Simulation summary

| crystal | symmetry | case | functional | work function [eV] | observed |
|---|---|---|---|---|---|
| MoMnC | P2/m, No. 10 | (111) surface plane | DFT (r2SCAN) | 4.7 | - |
| SnSe2 | Pa-3 | (210) surface | r²SCAN+rVV10 | 4.9 | SnSe2 (1T (CdI2-type), P-3m1): work function = 5.35 eV (film, (001) face, UPS) |
| InSn3Sb | C2/m | (312) surface | r²SCAN+rVV10 | 4.4 | - |
| Ta3BN | Cmcm | (023) surface | DFT (r2SCAN) | 4.4 | - |